DFT results

When KMnFeAs$_2$ (Cmme) is calculated with PET-OMat-S (machine-learned potential), the formation energy from the elements is -0.31 eV/atom. We ran PBEsol on gallium on the niobium site in a sheet of NbMoSe$_4$ (dopant: Ga, 16.7%) and found that its electron work function is 5.48 eV. When Ti$_2$CuAl (Pmmm) is calculated with PBEsol, the atomic volume is 14.7 A^3/atom. When palladium on the copper site in CoCuSi$_4$ (R$\bar{3}$m) (1 of 4 replaced) is calculated with PBE, the unit-cell edge length a is 3.887 Å, the length of lattice vector c is 19.17 Å, the average nearest-neighbor distance at the 8-coordinate dopant site is 2.472 Å and the change in cell volume per atom is 1.159 %. We ran HSE06 on ordered Mg$_{0.8}$Zn$_{0.2}$O (R$\bar{3}$m) and found that its theoretical band gap is 5.07 eV. We ran r2SCAN on Rb$_3$Cr$_2$Cl$_9$ (P6$_3$/mmc) and found that its formation energy from the elements is -1.90 eV/atom. We ran PBE on the neutral oxygen interstitial in löllingite-type ruthenium diarsenide (24-atom supercell, Ru-rich conditions) (remark: doubtful: it includes the strain energy of another functional's geometry) and found that its energy of formation is 1.12 eV. We ran SevenNet-0 (machine-learned potential) on ordered ZnTe$_{0.75}$Se$_{0.25}$ (P$\bar{4}$3m) and found that its atomic volume is 28.1 A^3/atom. We ran PBE on the (001) facet of HfSe$_2$ (hafnium diselenide) (P2$_1$/c) (6.5 Å thick layer) (remark: doubtful: it includes the strain energy of another functional's geometry) and found that its surface energy per unit area is 0.31 J/m^2. When the BaSeS$_3$ (100) surface (P2$_1$/m) (16.3 Å thick layer) is calculated with PBE+D3, the E$_{vac}$ − E$_{CBM}$ is 3.69 eV. We ran LDA on a (001) film of NiSi (nickel monosilicide) (approximately 11 Å thick) and found that its N(E) within ~0.2 eV of E$_F$ is 0.375 states/eV per atom. When MoVS$_3$Se (P3m1) is calculated with PBE+D3(BJ), the unit-cell edge length a is 3.177 Å and the length of lattice vector c is 12.05 Å. When tin on the arsenic site (site 1 of 4) in ordered AlAs$_{0.875}$Sb$_{0.125}$ (C2) (dopant: Sn, 3.57%) is calculated with r2SCAN, the unit-cell edge length a is 12.88 Å, the b lattice parameter is 5.778 Å, the length of lattice vector c is 11.49 Å, the average nearest-neighbor distance at the 4-coordinate dopant site is 2.641 Å and the change in cell volume per atom is 0.889 %. We ran PBEsol+D3 on the ordered InSe$_{0.5}$S$_{0.5}$ (100) surface (Pmn2$_1$) (8.1 Å thick layer) and found that its theoretical band gap is 0.88 eV. We ran PBE on carbon on the nitrogen site in B1 hafnium mononitride (1 of 16 replaced) and found that its N(E) within ~0.4 eV of E$_F$ is 0.296 states/eV per atom. Experimentally, BN (P-6m2) has an optical gap of 5.83 eV (film, 1 layer, UV-vis absorption). When a sheet of BN (P-6m2) (3 layers) is calculated with HSE06, the theoretical band gap is 5.74 eV. We ran PBEsol on Zn substituting for Ga (next to 4 P) in Ga3P2Sb (P3m1) (8.33% Zn) and found that its unit-cell edge length a is 3.961 Å, its length of lattice vector c is 9.945 Å, its average nearest-neighbor distance at the 4-coordinate dopant site is 2.371 Å and its change in cell volume per atom is -0.999 %. We ran PBEsol on the ordered InP$_{0.6}$As$_{0.4}$ (11$\bar{2}$0) surface (R3m) (8.4 Å thick layer) and found that its surface energy per unit area is 0.60 J/m^2. When the zinc-blende aluminum nitride (110) surface (9.3 Å thick layer) is calculated with PBEsol, the surface energy per unit area is 2.43 J/m^2. When TaRu (R$\bar{3}$m) is calculated with PBEsol, the N(E) within ~0.4 eV of E$_F$ is 1.105 states/eV per atom. When SnPb2CdZnSe5 (Cm) is calculated with AM05, the electron effective mass is 0.18 m0. When Ge3CSi12 (I-4m2) is calculated with PET-MAD-S 1.6 (machine-learned potential), the atomic volume is 19.1 A^3/atom. When ZnGeN2 (Pna21) is measured, the highest zone-centre phonon is 785.9 cm⁻¹ (single crystal, polarized micro-Raman). We ran PBE on ZnGeN$_2$ (zinc germanium nitride) (R3m) (remark: without LO-TO splitting) and found that its maximum zone-center phonon frequency (no LO-TO splitting) is 760 cm-1. We ran PBE+D3 on InAlNSb (P3m1) and found that its theoretical band gap is 0.00 eV.